1. monoclinic Sn₃O₄ [#14]: HSE12s calculated maximum gap around the Fermi energy 2.425 eV, calculated HOMO-LUMO gap 2.425 eV [measured: Sn3O4 (P21/c): band gap 2.46 eV (powder, nanostructure, UV-vis diffuse reflectance)]
2. monoclinic HfGe₂Si₃N₈ [#12]: mBJ calculated maximum gap around the Fermi energy 2.679 eV, calculated HOMO-LUMO gap 2.679 eV
3. rhombohedral ordered Mg₀.₂₅Zn₀.₇₅S₀.₅Se₀.₅ [#160], neutral S vacancy (VS) (next to 4 Zn), 32-atom host supercell: HSE calculated maximum gap around the Fermi energy 2.397 eV, calculated HOMO-LUMO gap 2.397 eV
4. trigonal LaAgCdP₂ [#156], Ni replacing Ag (NiAg), site fraction 1/9: HSE (remark: doubtful) calculated maximum gap around the Fermi energy 1.088 eV, calculated HOMO-LUMO gap 1.088 eV
5. Na5PuO6 [C2/m]: rVV10+U calculated maximum gap around the Fermi energy 2.135 eV, calculated HOMO-LUMO gap 2.135 eV
6. monoclinic ordered AgTe₀.₅S₀.₅ [#7], neutral Ag vacancy (VAg) (next to 3 Ag, 2 S and 1 Te), 32-atom host supercell: HSE calculated maximum gap around the Fermi energy 0.880 eV, calculated HOMO-LUMO gap 0.000 eV
7. Cd5HgSe5Te [Cm], Sb substituting for Cd (site 5 of 5), 1 in 15: HSE calculated maximum gap around the Fermi energy 1.103 eV, calculated HOMO-LUMO gap 0.000 eV
8. chalcopyrite ZnSnAs₂ [#122], Be replacing Zn (BeZn), site fraction 1/8: evGW@r2SCAN calculated maximum gap around the Fermi energy 0.772 eV, calculated HOMO-LUMO gap 0.772 eV [measured: undoped ZnSnAs2 (I-42d): band gap 0.7 eV (polycrystal, thermal gap from Arrhenius slope of high-temperature conductivity)]
9. tetragonal La₄Cu₄O₄SSe₃ [#99]: evGW@r2SCAN calculated maximum gap around the Fermi energy 2.828 eV, calculated HOMO-LUMO gap 2.828 eV
10. monoclinic Ge₂SnF₈ [#12], S replacing F (SF) (site 3 of 3), site fraction 1/24: B3PW91 (remark: doubtful: a hybrid seldom loses a moment, so this one has probably kept a false state from its start) calculated maximum gap around the Fermi energy 2.034 eV, calculated HOMO-LUMO gap 0.000 eV, cell spin magnetic moment 0.000 μ_B, largest single-site spin moment (m_max) 0.000 μ_B
11. orthorhombic ordered In₀.₇₅Ga₀.₂₅Se [#25], Hg replacing Ga (HgGa), site fraction 1/4: B3LYP calculated maximum gap around the Fermi energy 0.726 eV, calculated HOMO-LUMO gap 0.000 eV
12. monoclinic ordered Hg₀.₂₅Zn₀.₇₅S [#6], Cl replacing S (ClS) (site 5 of 8), site fraction 1/16: r²SCAN calculated maximum gap around the Fermi energy 1.310 eV, calculated HOMO-LUMO gap 0.000 eV